Simulation summary

α-VTeO4 by r²SCAN+U+rVV10 -> atomic volume 13 Å³/atom; vs measured: volume = 13.41 Å³/atom (diffraction)
Zn2AuBO4 (space group I-42m) by HSE06 hybrid DFT -> atomic volume 11 Å³/atom
P2Te3 (space group P21/c) by HSE06+D3 -> atomic volume 26 Å³/atom
AuIrTe4 (space group P2/m) by r²SCAN+rVV10 -> atomic volume 27 Å³/atom
SbCl3F2 (space group I-4) by r²SCAN+D4 -> atomic volume 24 Å³/atom; vs measured: volume = 25.94 Å³/atom (diffraction)
BaSrCu4V4O16 (space group I-42d) by r²SCAN+U -> atomic volume 13 Å³/atom
ordered YMg0.75Zn0.25 (space group P4/mmm) by r2SCAN meta-GGA -> atomic volume 26 Å³/atom
KSbSe2 (space group P-1) by r²SCAN+rVV10 -> atomic volume 30 Å³/atom; vs measured: volume = 30.48 Å³/atom (diffraction)
Ba5In4Sb6 (space group Pmmn) by r²SCAN+rVV10 -> atomic volume 37 Å³/atom; vs measured: volume = 36.12 Å³/atom (120 K, diffraction)
Cr (space group Im-3m) by r2SCAN meta-GGA -> atomic volume 13 Å³/atom; vs measured: volume = 11.99 Å³/atom (diffraction)
Fe2AlB2 MAB phase by r2SCAN meta-GGA -> atomic volume 9 Å³/atom; vs measured: volume = 9.28 Å³/atom (diffraction)
Sc2Cu3 (space group I4/mmm) by r2SCAN meta-GGA -> atomic volume 16 Å³/atom
Cu2CdSiTeSe3 (space group Cm) by r2SCAN meta-GGA -> atomic volume 24 Å³/atom
Ca3Al (space group P63/m) by r2SCAN meta-GGA -> atomic volume 34 Å³/atom
Al4SiC4 (space group Pnma) by r²SCAN+rVV10 -> atomic volume 11 Å³/atom; vs measured: Al4SiC4 (P63mc): volume = 11.20 Å³/atom (298 K, diffraction)
C (space group Immm) by r²SCAN+rVV10 -> atomic volume 10 Å³/atom; vs measured: volume = 10.30 Å³/atom (diffraction)
SmZrF7 (space group P21) by r2SCAN meta-GGA -> atomic volume 16 Å³/atom; vs measured: volume = 15.87 Å³/atom (diffraction)
Fe2(SeO4)3 (space group P21/c) by r²SCAN+U -> atomic volume 14 Å³/atom
TiFeCoAl (space group F-43m) by r²SCAN+rVV10 -> atomic volume 12 Å³/atom
KPt4Ge2 (space group P42/mnm) by r2SCAN meta-GGA -> atomic volume 18 Å³/atom
Zn3Te2Se (space group Imm2) by r²SCAN+rVV10 -> atomic volume 26 Å³/atom
BaMgPb (space group P4/nmm) by r2SCAN meta-GGA -> atomic volume 34 Å³/atom
Na7SbO6 (space group R3) by r²SCANh -> atomic volume 13 Å³/atom
Ti6AuIn (space group Pm-3) by DFT (PBEsol) -> atomic volume 17 Å³/atom
CdIn2SnAs4 (space group I-42m) by r²SCAN+rVV10 -> atomic volume 28 Å³/atom
β-As2Te3 (space group R-3m) by r²SCAN+D4 -> atomic volume 29 Å³/atom; vs measured: As2Te3 (C2/m): volume = 28.35 Å³/atom (300 K, diffraction)
Zn2VO4 (space group Imma) by r2SCAN meta-GGA -> atomic volume 11 Å³/atom
YCuSi2 (space group C2/m) by r2SCAN meta-GGA -> atomic volume 17 Å³/atom
Ga2TcCl6 (space group Fm-3m) by r2SCAN meta-GGA -> atomic volume 25 Å³/atom
Ho2Cu4GaSi3 (space group P4mm) by r2SCAN meta-GGA -> atomic volume 16 Å³/atom
ZnBe2Te3 (space group Cc) by r²SCAN+rVV10 -> atomic volume 24 Å³/atom
La3NS3 (space group Pnma) by HSE06 hybrid DFT -> atomic volume 24 Å³/atom